{"formula": "ZnP2", "sg": "Pna21", "case": "on the lattice of HgP2", "experimental value": "unstrained ZnP2 (P41212): band gap 2.22 eV (4.2 K, indirect absorption edge)", "xc": "LDA", "calculated band gap Eg [eV]": 1.35}
{"formula": "Ru3As2", "sg": "P-3m1", "xc": "PBEsol", "calculated band gap Eg [eV]": 0.00}
{"formula": "tetragonal B2FeIrSr", "sg": "I-4m2", "xc": "HISS", "calculated band gap Eg [eV]": 0.00}
{"formula": "trigonal Bi2MnO6", "sg": "P-31m", "xc": "r2SCAN", "remark": "not the ground state", "calculated band gap Eg [eV]": 0.00}
{"formula": "tetragonal gallium(III) arsenide (GaAs)", "sg": "P4_2/mnm", "case": "(001) plane strained biaxially by +3.6%, remaining dimensions unchanged", "experimental value": "unstrained GaAs (zincblende, F-43m): band gap 1.4 eV", "xc": "GW (G0W0 from HSE06)", "calculated band gap Eg [eV]": 1.03}
{"formula": "orthorhombic BiCa2CdSb", "sg": "Cmc2_1", "case": "lattice parameters set to Ca2MgSbBi values", "xc": "DD-PBE0", "calculated band gap Eg [eV]": 0.54}
{"formula": "Zn2Ge2P3As", "sg": "C2", "xc": "N12-SX", "calculated band gap Eg [eV]": 1.96}
{"formula": "tetragonal ordered PdIn0.5Ga0.5", "sg": "P4/mmm", "xc": "PBEsol", "calculated band gap Eg [eV]": 0.00}
{"formula": "monoclinic O2Se2SnSr2", "sg": "C2/m", "xc": "DD-PBE0", "calculated band gap Eg [eV]": 2.99}
{"formula": "rhombohedral In2Pd", "sg": "R-3m", "xc": "HSE06", "calculated band gap Eg [eV]": 0.00}
{"formula": "CaC2-type barium dioxide", "case": "ε = +1.5% along [001], all other strain components zero", "xc": "revPBE0", "calculated band gap Eg [eV]": 4.72}
{"formula": "orthorhombic FGeLaN2", "sg": "Cmcm", "case": "ε = -2.4% along [100], all other strain components zero", "xc": "PBEsol+D3", "calculated band gap Eg [eV]": 1.25}
{"formula": "monoclinic ordered Ba1.5Sr0.5CdSb2", "sg": "Cm", "xc": "HSE06", "calculated band gap Eg [eV]": 1.12}
{"formula": "cubic Li2SiZn", "sg": "F-43m", "xc": "HSE06", "calculated band gap Eg [eV]": 0.57}
{"formula": "orthorhombic AgAsCs2", "sg": "Cmcm", "case": "(001) in-plane biaxial strain of +4.5%", "xc": "PBEsol", "calculated band gap Eg [eV]": 1.05}
{"formula": "monoclinic Br4OTlW", "sg": "C2/m", "case": "(100) plane strained biaxially by +1.6%, remaining dimensions unchanged", "xc": "r²SCAN+rVV10", "calculated band gap Eg [eV]": 0.00}
{"formula": "molybdenum (Mo)", "case": "+0.5% uniaxial deformation along [110]", "experimental value": "unstrained Mo (Im-3m): band gap 0 eV (a metal, no gap)", "xc": "HSE06", "calculated band gap Eg [eV]": 0.00}
{"formula": "tetragonal ordered TiPtCuIn0.5Al0.5", "sg": "P-4m2", "xc": "vdW-DF2", "calculated band gap Eg [eV]": 0.00}
{"formula": "rhombohedral ordered Sn0.125Si0.875C", "sg": "R3m", "xc": "r2SCAN", "calculated band gap Eg [eV]": 0.93}
{"formula": "orthorhombic Cu3Rh6SiSn2", "sg": "Immm", "xc": "PBEsol+DMFT", "calculated band gap Eg [eV]": 0.00}
{"formula": "In4PAs3", "sg": "Pm", "xc": "optPBE-vdW", "calculated band gap Eg [eV]": 0.00}
{"formula": "monoclinic CN3Zr4", "sg": "P2/m", "xc": "r²SCAN+SOC", "calculated band gap Eg [eV]": 0.00}
{"formula": "MgTe", "sg": "F-43m", "case": "+2.4% uniaxial strain along [001]", "experimental value": "unstrained MgTe (zincblende, F-43m): band gap 3.4 eV (direct, low temperature)", "xc": "HSE06", "calculated band gap Eg [eV]": 3.19}
{"formula": "CdGe4Te5", "sg": "I4/mmm", "case": "on the lattice of CdSn4Te5", "xc": "PBEsol", "calculated band gap Eg [eV]": 0.00}
{"formula": "monoclinic CdGaInSe2Te2", "sg": "C2", "case": "2 GPa", "xc": "PBEsol", "calculated band gap Eg [eV]": 0.93}
{"formula": "FeSi2", "sg": "P4/mmm", "experimental value": "FeSi2 (β, Cmce): band gap 0.85 eV (direct, approximate)", "xc": "HSE06", "calculated band gap Eg [eV]": 0.00}
{"formula": "Mg2ScPd3", "sg": "P4/mmm", "case": "+3% uniaxial strain along [110]", "xc": "sX-LDA", "calculated band gap Eg [eV]": 0.00}
{"formula": "tetragonal GeLi2PbS4", "sg": "I-42m", "experimental value": "band gap 2.41 eV", "xc": "LDA", "calculated band gap Eg [eV]": 2.03}
{"formula": "monoclinic ordered As2Se1.5Te1.5", "sg": "Cm", "experimental value": "As2Se1.5Te1.5 (alloy, amorphous): optical gap 0.94 eV (optical absorption edge)", "xc": "M06-HF", "calculated band gap Eg [eV]": 4.23}
{"formula": "rhombohedral BiFTe", "sg": "R-3m", "xc": "rMGGAC", "calculated band gap Eg [eV]": 1.09}
{"formula": "trigonal Hf2N3Y", "sg": "P-3m1", "case": "+1% uniaxial deformation along [0001]", "xc": "mBEEF", "calculated band gap Eg [eV]": 0.00}
{"formula": "tetragonal Ni5PtSn2", "sg": "I4/mmm", "xc": "r2SCAN", "calculated band gap Eg [eV]": 0.00}